First-principles data

Cr2SiO4 (Fddd)
functional: HSE06 hybrid DFT
computed band gap: 4.1 eV

Sc7WB24O48 (#1)
functional: HSE06 hybrid DFT
computed band gap: 3.2 eV

MgSn3Br8 (#166)
functional: HSE06 hybrid DFT
computed band gap: 2.8 eV

NaBiSe2 (#166)
functional: HSE06 hybrid DFT
computed band gap: 1.7 eV

CrSI (#59)
functional: HSE06 hybrid DFT
computed band gap: 1.4 eV

Mg24Al15AsN32 (#1)
functional: r2SCANh
computed band gap: 3.1 eV

KBiS2 (R-3m)
functional: HSE06 with spin-orbit coupling
computed band gap: 1.6 eV
observed: optical gap 1.55 eV (at room temperature, by diffuse reflectance, on a powder)

Hf14ZrMoO32 (P1)
functional: HSE06 hybrid DFT
computed band gap: 3.2 eV

Tl7AlSb8 (F-43m)
functional: r2SCAN+rVV10
computed band gap: 0.0 eV

Hf15VO32 (#1)
functional: HSE06 hybrid DFT
computed band gap: 3.1 eV

YSnGe (#63)
functional: r2SCAN meta-GGA
computed band gap: 0.0 eV

Zn7In16AlO32 (#215)
functional: r2SCANh
computed band gap: 0.0 eV

Bi3AlS6 (#36)
functional: r2SCAN+rVV10
computed band gap: 1.8 eV

Na2WO4 (#227)
functional: G0W0 with spin-orbit coupling
computed band gap: 7.9 eV

Ba4SnS5 (I4)
functional: r2SCAN+rVV10
computed band gap: 2.0 eV

La3AsN2 (#59)
functional: HSE06 hybrid DFT
computed band gap: 0.8 eV

In5As3Se3 (#25)
functional: DD-RSH-CAM with spin-orbit coupling
computed band gap: 1.0 eV

InGaSnO5 (#10)
functional: HSE06 hybrid DFT
computed band gap: 3.3 eV

NiGeTeO6 (#149)
functional: HSE06 hybrid DFT
computed band gap: 4.2 eV

Nd3NS3 (#62)
functional: HSE06 hybrid DFT
remark: 4f levels left out
computed band gap: 1.9 eV

CsTe4 (P21/c)
functional: HSE06 hybrid DFT
computed band gap: 0.9 eV

ZrSnO3 (R-3)
functional: HSE06 hybrid DFT
computed band gap: 2.9 eV

Mg2InTaO6 (#146)
functional: HSE06 hybrid DFT
computed band gap: 5.5 eV

Ba7CuRu16O48 (#8)
functional: HSE06 hybrid DFT
computed band gap: 0.9 eV

MgCl2·H2O (#62)
functional: r2SCAN+rVV10
computed band gap: 6.3 eV

CsCrO3Cl (#14)
functional: r2SCAN+rVV10
computed band gap: 3.1 eV

zinc-blende MgS
functional: HSE06 hybrid DFT
computed band gap: 4.5 eV

ReTe2 (P-1)
functional: r2SCAN+rVV10
computed band gap: 0.5 eV

In31CrTe16S32 (#8)
functional: r2SCAN+rVV10
computed band gap: 0.8 eV

CuAlP2Se6 (#146)
functional: HSE06+D3
computed band gap: 2.2 eV

rhombohedral Bi2Te3
functional: HSE06 with spin-orbit coupling
computed band gap: 0.1 eV
observed: band gap 0.13 eV (tetradymite-type, 300 K)

InSiSe3 (#162)
functional: HSE06 hybrid DFT
computed band gap: 1.5 eV